Computed values

* In2AlP3 (Cc): DFT (PBEsol) lattice parameter a 7.019 angstrom, b lattice parameter 12.17 angstrom, unit-cell edge length c 7.018 angstrom, density 4.105 g/cm^3, average distance from each atom to its closest neighbor 2.425 angstrom, β (conventional cell) 109.4 deg
* monoclinic NaSb (#14), -2.4% isotropic strain within the (100) plane: DFT (PBEsol) volume per atom 28.2 A^3/atom [experiment: unstrained NaSb (P21/c): volume = 29.80 Å³/atom (diffraction)]
* Ga3AlP2Sb2 (Amm2): DFT (PBE) (remark: without LO-TO splitting) maximum zone-center phonon frequency (no LO-TO splitting) 382 cm^-1
* rock-salt CdTe (Fm-3m): DFT (LDA) elastic constant C44 17.23 GPa, ν (Hill average) 0.330, speed of sound (longitudinal, polycrystalline) 3.528 km/s, v_t (polycrystal) 1.776 km/s, elastic Debye temperature θ_D 199.4 K [experiment: CdTe (F-43m): Debye temperature = 162.7 K (single crystal, from elastic constants); CdTe (zincblende, F-43m): Poisson's ratio = 0.41, longitudinal speed of sound = 3.4 km/s (300 K), transverse speed of sound = 1.7 km/s (300 K)]
* WSiC2 (P-4m2): DFT (PBE) (remark: without LO-TO splitting) maximum zone-center phonon frequency (no LO-TO splitting) 700 cm^-1
* orthorhombic LiH2OCl (#63), (100) biaxial strain, ε_∥ = +1.5%, ε_⊥ = 0: DFT (r2SCAN) E(ε) − E(0) 1.070 meV per atom, average in-plane stress (tensile positive) 0.997 GPa
* trigonal LuAlO3 (#164): SevenNet-0 (machine-learned potential) enthalpy of formation -2.99 eV per atom
* hexagonal ordered W0.5Mo0.5Se2 (#187): rVV10 volume per atom 21.4 A^3/atom
* trigonal ZnSnO2 (#156): DFT (PBEsol) volume per atom 15.1 A^3/atom
* TaHf2Si3C6 (P3m1), on the lattice of TaTi2Si3C6: DFT (PBEsol) (remark: doubtful: the average over energy may be far from the value at the Fermi level itself, and can even change the other way) average DOS within approximately ±0.4 eV of the Fermi level 0.174 states/eV per atom
* stannic sulfide, two-dimensional structure: optB88-vdW mean in-plane stiffness (2D Young's modulus) 64.66 N/m
* spinel manganese orthotitanate (#227): WC (remark: not the ground state) largest local spin magnetic moment μ_spin 4.394 μ_B [experiment: Mn2TiO4 (α, P4122): ordered moment = 4.9 μB (for Mn, Mn I site, neutron diffraction)]
* monoclinic TaFeTe4 (#10): rev-vdW-DF2 computed band gap E_g 0.00 eV
* HfNbAlC (P63mc): DFT (PBE) density 8.284 g/cm^3, average distance from each atom to its closest neighbor 2.386 angstrom
* orthorhombic SnTiBa2O6 (#25): DFT (PBE) lattice parameter a 4.101 angstrom, b lattice parameter 8.153 angstrom, unit-cell edge length c 4.179 angstrom, density 6.384 g/cm^3, average distance from each atom to its closest neighbor 2.153 angstrom, shortest O–neighbor distance in the first coordination shell 1.825 angstrom
* orthorhombic aluminum orthoniobate (#60): r²SCAN+D3(BJ)-ATM (remark: without LO-TO splitting) maximum zone-center phonon frequency (no LO-TO splitting) 863 cm^-1
* rhombohedral ordered Ga0.75Al0.25P0.75As0.25 (#160), +1% isotropic strain within the (0001) plane: GFN1-xTB (tight binding) volume per atom 22.7 A^3/atom
* trigonal ordered In0.5Ga0.5Se (#156), +1.5% isotropic strain within the (0001) plane: r²SCAN+D3(BJ) lattice parameter a 3.938 angstrom, unit-cell edge length c 32.85 angstrom, density 5.156 g/cm^3, average distance from each atom to its closest neighbor 2.559 angstrom, shortest Se–neighbor distance in the first coordination shell 2.513 angstrom, longest Se–neighbour distance in the first coordination sphere 2.626 angstrom
* tetragonal ZnPbSiSe4 (#82): HSE06@PBE computed band gap E_g 1.60 eV
* trigonal SnZrSSe3 (#156), -1.2% isotropic strain within the (0001) plane: HSE06@PBE computed smallest direct gap 1.742 eV
* pyrite-type ruthenium(IV) sulfide (#205), +0.75% isotropic strain within the (001) plane: HSE06@PBE computed band gap E_g 1.69 eV [experiment: unstrained RuS2 (Pa-3): band gap = 1.38 eV]
* trigonal ordered Ta0.75Nb0.25Ni2 (#156), [0001], [1-100] shear strain component = +4.5%: DFT (r2SCAN) average DOS within approximately ±0.4 eV of the Fermi level 1.227 states/eV per atom, E(ε) − E(0) 6.548 meV per atom, σ_shear 3.672 GPa
* orthorhombic ZnCuS2 (#26): DFT (PBEsol) volume per atom 18.1 A^3/atom
* hexagonal MoSSe (#187), +2% isotropic strain within the (0001) plane: PBE0 computed band gap E_g 1.34 eV [experiment: MoSSe (Janus 1H monolayer, P3m1): optical gap = 1.75 eV (monolayer, 77 K, photoluminescence)]